Simulation summary

Task: estimate the HSE06+D3 result for C13H6S12 (space group P-1) (under 0.5 GPa pressure).
Answer: average volume per atom 15.1 Å³ per atom
Experimentally, C13H6S12 (P-1) at ambient pressure has a volume of 15.35 Å³/atom (150 K, diffraction).

Q: What does rMS-RPBEl give for SrAu3Ga2 (space group P6/mmm)?
A: The average volume per atom is 20.6 Å³ per atom.

Q: What does MACE-MPA-0 (machine-learned potential) give for Mo4CrSi3 (space group I4/mcm) ((100) biaxial strain, ε = -1%)?
A: The average volume per atom is 13.5 Å³ per atom.

Q: What does AM05 give for rock-salt MgS (space group Fm-3m)?
A: The average volume per atom is 17.4 Å³ per atom.
In the lab, it shows a volume of 17.61 Å³/atom (diffraction).